First-principles data

Calculations on layered lithium cobalt dioxide (+3.6% uniaxial strain along [1-100]) with DFT (r2SCAN) (remark: without LO-TO splitting) yield a highest-frequency Γ mode without LO–TO splitting of 599 cm^-1. As measured, unstrained LiCoO2 (rhombohedral layered, R-3m) has a highest zone-centre phonon of 595 cm⁻¹ (Raman spectroscopy).

Calculations on LaGaAl (P-6m2) with hybrid DFT (HSE06) (remark: without LO-TO splitting) yield a highest-frequency Γ mode without LO–TO splitting of 335 cm^-1.

Calculations on barium tungsten oxide (BaWO3) (Pm-3m) with WC (remark: without LO-TO splitting) yield a highest-frequency Γ mode without LO–TO splitting of 577 cm^-1.

Calculations on Li2HgSnSeTe3 (Cm) with DFT-PBEsol (remark: without LO-TO splitting) yield a highest-frequency Γ mode without LO–TO splitting of 371 cm^-1.

With DFT (LDA), we obtain for AgInC4N4 (P-43m) (at 3 GPa) (remark: without LO-TO splitting) a highest-frequency Γ mode without LO–TO splitting of 2301 cm^-1.

With r2SCAN+D3(BJ), we obtain for YSeI (Pmmn) (-2% biaxial strain in the (001) plane) (remark: without LO-TO splitting) a highest-frequency Γ mode without LO–TO splitting of 226 cm^-1.

Calculations on Ag2CuAl3 (Cmmm) with PET-OMat-S (machine-learned potential) (remark: without LO-TO splitting) yield a highest-frequency Γ mode without LO–TO splitting of 282 cm^-1.

Calculations on Pb4P2IBr (P2/m) (on the lattice of Ba4P2IBr) with DFT-PBEsol (remark: without LO-TO splitting) yield a highest-frequency Γ mode without LO–TO splitting of 174 cm^-1.

Calculations on InB3Sb2As2 (R3m) with DFT-PBEsol (remark: without LO-TO splitting) yield a highest-frequency Γ mode without LO–TO splitting of 621 cm^-1.

Calculations on intermetallic LaSn (Cmcm) with DFT-PBEsol (remark: without LO-TO splitting) yield a highest-frequency Γ mode without LO–TO splitting of 148 cm^-1.

With hybrid DFT (HSE06), we obtain for palladium copper antimonide (PdCu4Sb) (F-43m) (+2.25% shear strain between [001] and [110]) (remark: without LO-TO splitting) a highest-frequency Γ mode without LO–TO splitting of 312 cm^-1.

Calculations on intermetallic Mg5TiSn2 (C222) (on the lattice of Mg5TiAl2) with MACE-MPA-0 (machine-learned potential) (remark: without LO-TO splitting) yield a highest-frequency Γ mode without LO–TO splitting of 283 cm^-1.

With DFT-PBEsol, we obtain for CaSrSTe (R3m) (remark: without LO-TO splitting) a highest-frequency Γ mode without LO–TO splitting of 218 cm^-1.

Calculations on rubidium silver oxide (RbAgO2) (Pmmm) (on the lattice of KAgO2) with N12 (remark: without LO-TO splitting) yield a highest-frequency Γ mode without LO–TO splitting of 582 cm^-1.

Calculations on lutetium scandium indium fluoride (LuScInF7) (Amm2) with DFT (r2SCAN) (remark: without LO-TO splitting) yield a highest-frequency Γ mode without LO–TO splitting of 531 cm^-1.

With DFT-PBEsol, we obtain for B3 calcium monotelluride (remark: without LO-TO splitting) a highest-frequency Γ mode without LO–TO splitting of 177 cm^-1.